TPSS gives Cd2Hf3O8 (cadmium hafnium oxide) (C2/m) a computed electronic band gap of 3.25 eV.
DFT-PBEsol gives Al7P6Sb (Cm) (uniaxially strained by +0.75% along [010]) a CBM effective mass of 0.32 mₑ.
DFT (LDA) gives intermetallic Ta2Fe3Al (P4/mmm) (remark: doubtful: it includes the strain energy of another functional's geometry) a formation energy per atom of -0.38 eV/atom.
DFT-HSE06 gives CaAg2S2 (P-3m1) an a of 4.199 Å, a c of 6.842 Å, a ρ_calc of 5.085 g/cm^3, an average nearest-neighbor distance of 2.681 Å, a shortest Ca–neighbor distance in the first coordination shell of 2.876 Å and a maximum first-shell Ca–neighbour separation r_max of 2.876 Å.
PBEsol0 gives Pb3SSe2 (P-3m1) (-0.75% biaxial strain in the (0001) plane) a computed minimum direct energy gap of 1.171 eV.
Experiment gives AgInS2 (I-42d) a = 5.828, c = 11.19 Å (chalcopyrite, 298 K, low-temperature form) and a density of 5 g/cm³ (chalcopyrite, X-ray). DFT-r2SCAN predicts that chalcopyrite silver indium sulfide (I-42d) has an a of 5.891 Å, a c of 11.33 Å, a ρ_calc of 4.846 g/cm^3 and an average nearest-neighbor distance of 2.499 Å.
PET-OMAD-S (machine-learned potential) gives Pt3AgIn2 (P4/mmm) a frequency of the lowest Γ-point optical mode (negative values denote imaginary frequencies) of 53.73 cm-1.
SevenNet-l3i5 (machine-learned potential) gives intermetallic PdAu4Ag3 (I4/mmm) (ε_biax = +2.4% in the (001) plane) an average volume per atom of 17.9 Å³ per atom.
As measured, unstrained Cu2GeSe3 (Imm2) has a band gap of 0.78 eV. DFT-HSE06 gives copper germanium selenide (Cmc21) (-1.5% biaxial strain parallel to (010), zero out-of-plane strain) a computed minimum direct energy gap of 1.044 eV, a ΔE vs. the undeformed cell of 4.683 meV per atom and a ⟨σ∥⟩ (tension positive) of -2.308 GPa.
DFT-HSE06 predicts that Ba2HgS3 (Pnma) has a computed minimum direct energy gap of 2.309 eV and a directionally averaged hole effective mass (harmonic mean) of 0.637 mₑ.
rev-vdW-DF2 gives Zr3PtS8 (P-3m1) an average volume per atom of 21.4 Å³ per atom.
DFT-PBEsol predicts that W3CrO12 (tungsten chromium oxide) (I4mm) has a formation energy per atom of -1.99 eV/atom.
rev-vdW-DF2 gives Mg3Sn2ZnO6 (magnesium tin zinc oxide) (P4mm) (at p = 3 GPa) an average volume per atom of 14.5 Å³ per atom.
SevenNet-0 (machine-learned potential) gives W2GaC (P63/mmc) a bulk modulus K of 194 GPa.
DFT-HSE06 predicts that ZnCdSe4 (zinc cadmium selenide) (P21/c) (under +2.25% shear between [001] and [010]) has an average nearest-neighbor distance of 2.476 Å, a shortest Se–neighbor distance in the first coordination shell of 2.351 Å and a maximum first-shell Se–neighbour separation r_max of 2.840 Å.
MACE-MPA-0 (machine-learned potential) gives intermetallic ScCuZnAl (F-43m) (remark: without LO-TO splitting) an ω_max(Γ) of 250 cm-1.
TPSS gives Al2TaNbO8 (aluminum tantalum niobium oxide) (Pnc2) (at p = 12 GPa) a directionally averaged hole effective mass (harmonic mean) of 1.408 mₑ.
DFT-PBEsol predicts that In7As5Sb2 (R3m) has a formation energy per atom of -0.14 eV/atom.
DFT-PBEsol gives CeIr3B (cerium iridium boride) (Pm-3m) (ε_biax = -1.6% in the (001) plane) a total magnetic moment per atom of 0.02 μB/atom.
DFT-PBEsol predicts that TeO2 (Ima2) (+1.5% shear strain between [001] and [100]) has a directionally averaged hole effective mass (harmonic mean) of 1.299 mₑ, a ΔE vs. the undeformed cell of 0.148 meV per atom and a τ_shear of 0.206 GPa.
MACE-MPA-0 (machine-learned potential) predicts that Cr4CN (I-4m2) has a bulk modulus K of 218 GPa.
DFT-HSE06 gives Sr3Sb2P (P-62m) (+1.2% shear strain between [1-100] and [11-20]) a computed minimum direct energy gap of 1.416 eV, a ΔE vs. the undeformed cell of 0.302 meV per atom and a τ_shear of 0.235 GPa.
PET-OMat-S (machine-learned potential) predicts that europium dicarbide (C2/c) has a GH of 29.70 GPa, a VRH-averaged elastic modulus E of 75.52 GPa, a Poisson's ratio (Hill) of 0.271, a polycrystalline longitudinal sound velocity of 4.038 km/s, an aggregate shear-wave velocity VS of 2.262 km/s and a θD from the mean sound velocity of 292.8 K.
vdW-DF-cx predicts that Sr2MgH6 (strontium magnesium hydride) (P-3m1) (remark: doubtful) has a directionally averaged hole effective mass (harmonic mean) of 0.836 mₑ.
EAM (force field) gives intermetallic Pt3CuNiAl3 (I4mm) (ε_biax = +1% in the (100) plane) a ΔE vs. the undeformed cell of 2.206 meV per atom and a ⟨σ∥⟩ (tension positive) of 2.455 GPa.
DFT-PBEsol gives FrCsPtH2 (P4/nmm) an average volume per atom of 25.4 Å³ per atom.
DFT-PBEsol gives MnFe2Al4 (R-3m) (at 15 GPa) (remark: doubtful) a relative volume variation of -8.893 %.
DFT-HSE06 predicts that AgCuHgGeS4 (I-4) (uniaxially strained by -2% along [100]) has a computed minimum direct energy gap of 1.151 eV, a ΔE vs. the undeformed cell of 1.151 meV per atom and an applied uniaxial stress (σ > 0 for tension) of -0.808 GPa.
DD-RSH-CAM+SOC predicts that SbPbF7 (P-1) (at p = 2 GPa) has a computed electronic band gap of 7.61 eV.
DD-RSH-CAM gives MgV2O2F8 (C2/m) a computed minimum direct energy gap of 9.428 eV.
DFT-HSE06 predicts that CsRbPb2Br6 (cesium rubidium lead bromide) (P4/mmm) (under +2.4% shear between [110] and [001]) has a computed electronic band gap of 2.28 eV.
r2SCAN+D3(BJ) predicts that Nb2Sn3Se10 (C2/m) (on the lattice of Nb2Sn3S10) has an average nearest-neighbor distance of 2.589 Å and a Se-site bond distance averaged over the first neighbor shell of 2.630 Å.